Simulation summary

strontium aluminate (SrAl2O4) in Pnma was studied in r²SCAN+D3(BJ) (remark: without LO-TO splitting), where its highest Γ-point phonon frequency equals 782 cm-1.
Within PBEsol, aluminum orthovanadate (AlVO4) in Cmcm (remark: without LO-TO splitting) is found to have a highest Γ-point phonon frequency of 973 cm-1.
Within PET-OMAD-S (machine-learned potential), In2Ga3P3As2 in R3m (remark: without LO-TO splitting) is found to have a highest Γ-point phonon frequency of 354 cm-1.
AlGeSe in R-3m was studied in PET-OMat-S+D3(BJ) (machine-learned potential) (remark: without LO-TO splitting), where its highest Γ-point phonon frequency equals 409 cm-1.
Within PET-OMAD-S (machine-learned potential), Al3InN3P in Pm (remark: without LO-TO splitting) is found to have a highest Γ-point phonon frequency of 685 cm-1.
Within r2SCAN, A15 IrV3 (under +1.5% shear between [001] and [110]) (remark: without LO-TO splitting) is found to have a highest Γ-point phonon frequency of 345 cm-1.
Within r2SCAN, Cd2Mg2STe3 in Pmm2 (remark: without LO-TO splitting) is found to have a highest Γ-point phonon frequency of 326 cm-1.
Within r2SCAN, Ta3NbRh4In2 in Amm2 (-0.8% biaxial strain in the (010) plane) (remark: without LO-TO splitting) is found to have a highest Γ-point phonon frequency of 247 cm-1.
chalcopyrite AGS was studied in LDA (remark: without LO-TO splitting), where its highest Γ-point phonon frequency equals 364 cm-1. When it is measured, the highest zone-centre phonon is 368.3 cm⁻¹ (E(TO) mode).
Within r2SCAN, In4AsBi3 in P-43m (remark: without LO-TO splitting) is found to have a highest Γ-point phonon frequency of 182 cm-1.
Within r2SCAN, AuNb in Pmma (lattice fixed to that of NbPt) (remark: without LO-TO splitting) is found to have a highest Γ-point phonon frequency of 233 cm-1.
Within HSE06+D3, 2H-WS2 in P63/mmc (+2.25% shear strain between [0001] and [1-100]) (remark: without LO-TO splitting) is found to have a highest Γ-point phonon frequency of 460 cm-1. Measurements on WS2 (P63/mmc) find a highest zone-centre phonon of 438 cm⁻¹ (at 300 K, by infrared reflectance, on a pressed pellet).